Crystal, Symmetry, Case, observed, Method, Remark, Calculated smallest direct gap [eV]
monoclinic K4GeP4S12, "C2/c, no. 15", -, -, r2SCAN0, -, 4.36
monoclinic GdCd4O10B3, "Cm, no. 8", -, -, HSEsol, -, 3.77
LiGaS2, Pna21, -, "band gap = 4.15 eV (orthorhombic Pna21, single crystal, optical absorption)", MS2, -, 3.63
tetragonal barium gallium tin selenide (Ba4Ga4SnSe12), "P-421c, no. 114", -, band gap = 2.16 eV (tetragonal), BLYP, -, 1.12
orthorhombic Cd4P2I3, "Pbca, no. 61", -, -, "HSE06, corrected for spin-orbit coupling", -, 2.25
lillianite (Bi2Pb3S6), -, -, -, LAK, it relaxed far from the starting structure, 1.36
rock-salt muriate of potash, -, -, "band gap = 8.7 eV (rock salt, mostly low-temperature values)", r2SCANh, -, 6.52
anatase (titania), -, -, smallest direct gap = 3.5 eV (anatase), PBE0, -, 4.77
Na3As-type trisodium antimonide, -, after r2SCAN+rVV10 structural relaxation, "band gap = 1.1 eV (hexagonal, Na3As type, n-type)", evGW0, -, 1.60
orthorhombic elemental iodine, -, -, band gap = 1.3 eV, OFR2, -, 1.16
cubic thallium tantalum sulfide (Tl3TaS4), "I-43m, no. 217", after r2SCAN+rVV10 structural relaxation, optical gap = 2.6 eV (optical transmittance edge), PBEsol-1/2, -, 3.59
tetragonal tungsten(VI) oxytetrachloride, "I4, no. 79", -, -, r2SCAN0, -, 4.10
CsSCN, Pnma, -, -, BEEF-vdW, -, 4.40
CsGdZnTe3, Cmcm, on the r2SCAN+rVV10 structure, "band gap = 2.12 eV (orthorhombic, approximate)", TASK, -, 2.35
hausmannite (trimanganese tetroxide), -, -, -, PBE0, -, 3.72
monoclinic In2Na2GeSe6, "Cc, no. 9", after r2SCAN+rVV10 structural relaxation, "band gap = 2.47 eV (powder, UV-vis-NIR diffuse reflectance)", DD-r2SCANH with spin-orbit coupling, -, 2.84